Simulation summary

Task: estimate the PBEsol result for GeSnZr$_{4}$ (Imma, no. 74).
Answer: average volume per atom 21 Å3/atom

In experiments on KLiSe (P4/nmm) at ambient pressure, the volume is 24.62 Å³/atom (diffraction).
Task: estimate the PBEsol+D3(BJ) result for KLiSe (P4/nmm) (at 3 GPa).
Answer: average volume per atom 21 Å3/atom

Task: estimate the r2SCAN+rVV10 result for FeInMn$_{2}$ (F$\bar{4}$3m, no. 216) (remark: not the ground state).
Answer: average volume per atom 15 Å3/atom

Q: What does r²SCAN give for Ge2Si (Imm2)?
A: The average volume per atom is 22 Å3/atom.

Measurements on unstrained SSn (Pnma) find a volume of 24.54 Å³/atom (diffraction).
Task: estimate the PBEsol result for α-SSn (+3% (001) biaxial strain).
Answer: average volume per atom 24 Å3/atom

Q: What does rSCAN give for CsMg4P3 (P4/mmm)?
A: The average volume per atom is 25 Å3/atom.

Q: What does LDA give for Ba$_{2}$O$_{6}$SnZr (Fm$\bar{3}$m, no. 225)?
A: The average volume per atom is 14 Å3/atom.

Q: What does r²SCAN give for LuNa$_{2}$S$_{3}$ScSe (Pm, no. 6)?
A: The average volume per atom is 22 Å3/atom.

Task: estimate the MACE-MPA-0 (machine-learned potential) result for Ge$_{7}$PbSiSn (Cm, no. 8).
Answer: average volume per atom 26 Å3/atom

Task: estimate the r²SCAN result for Al$_{4}$SSb$_{4}$Zn (R3m, no. 160).
Answer: average volume per atom 28 Å3/atom

In the lab, unstrained SZr (P4/nmm) shows a volume of 19.88 Å³/atom (diffraction).
Task: estimate the PBEsol result for SZr (P4/nmm, no. 129) (-0.8% (110) biaxial strain).
Answer: average volume per atom 17 Å3/atom

Task: estimate the PBEsol result for Co$_{2}$Mo (Immm, no. 71).
Answer: average volume per atom 12 Å3/atom

Experimentally, CuInS2 (I-42d) has a volume of 21.04 Å³/atom (diffraction).
Task: estimate the PET-MAD-S 1.6+D3(BJ) (machine-learned potential) result for CuAu-ordered CuInS$_{2}$ (P$\bar{4}$m2, no. 115).
Answer: average volume per atom 21 Å3/atom

Task: estimate the HSE06 result for HfTi$_{2}$ (P6/mmm, no. 191).
Answer: average volume per atom 19 Å3/atom

Q: What does PBEsol give for C$_{3}$GePb$_{3}$Sn (Amm2, no. 38)?
A: The average volume per atom is 21 Å3/atom.

Q: What does MACE-MPA-0 (machine-learned potential) give for Cd$_{2}$GeSe$_{4}$ (I$\bar{4}$2m, no. 121)?
A: The average volume per atom is 30 Å3/atom.

In the lab, unstrained GeO2 (P3121) shows a volume of 13.54 Å³/atom (298 K, diffraction).
Q: What does mBEEF give for α-quartz GeO$_{2}$ (+0.8% strain applied along the [1$\bar{1}$00] axis)?
A: The average volume per atom is 14 Å3/atom.

Q: What does HSEsol give for Al$_{2}$MoNb$_{4}$W$_{5}$ (Cm, no. 8)?
A: The average volume per atom is 16 Å3/atom.

Q: What does r²SCAN give for HgSe$_{4}$SiTl$_{2}$ (I$\bar{4}$2m, no. 121) (-1.5% (100) biaxial strain)?
A: The average volume per atom is 27 Å3/atom.

Q: What does PET-MAD-S 1.6 (machine-learned potential) give for MgCN2 (R-3m) (-3% uniaxial strain along [11-20])?
A: The average volume per atom is 11 Å3/atom.

Q: What does r2SCAN+SOC give for Sc2Mg (Cmcm)?
A: The average volume per atom is 24 Å3/atom.

Q: What does PET-OMAD-S (machine-learned potential) give for Sc3HgGa2 (P4/mmm)?
A: The average volume per atom is 19 Å3/atom.

Task: estimate the r2SCAN0 result for Ga2SbBi (P-4m2).
Answer: average volume per atom 30 Å3/atom

As measured, Fe3Pt (Pm-3m) has a volume of 12.97 Å³/atom (diffraction).
Q: What does mBEEF give for L12-ordered Fe$_{3}$Pt?
A: The average volume per atom is 13 Å3/atom.

Task: estimate the PBEsol result for HgZnSeS (Cc) (+1.2% uniaxial strain along [010]).
Answer: average volume per atom 24 Å3/atom

Q: What does PET-OMAD-S (machine-learned potential) give for Ru$_{3}$TaTi$_{2}$ (P4/mmm, no. 123)?
A: The average volume per atom is 15 Å3/atom.

Q: What does HSE06 give for Mo$_{2}$P$_{3}$ (P$\bar{6}$m2, no. 187) (+2.25% (0001) biaxial strain)?
A: The average volume per atom is 16 Å3/atom.

Q: What does r²SCAN give for MgSc2SnO6 (R3) (at 8 GPa)?
A: The average volume per atom is 11 Å3/atom.

In experiments on unstrained O2Sr (I4/mmm), the volume is 13.76 Å³/atom (diffraction).
Task: estimate the r²SCAN result for O$_{2}$Sr (Cmcm, no. 63) (+0.75% strain applied along the [001] axis).
Answer: average volume per atom 17 Å3/atom

Q: What does HSE06 give for SrZnTeO5 (C2/c)?
A: The average volume per atom is 14 Å3/atom.

Q: What does HSE06 give for Ge$_{3}$Ni$_{2}$Sn (Pn$\bar{3}$m, no. 224)?
A: The average volume per atom is 16 Å3/atom.

Q: What does r²SCAN give for TiRh2Al3 (P4/mmm) (+0.75% biaxial strain in the (001) plane)?
A: The average volume per atom is 14 Å3/atom.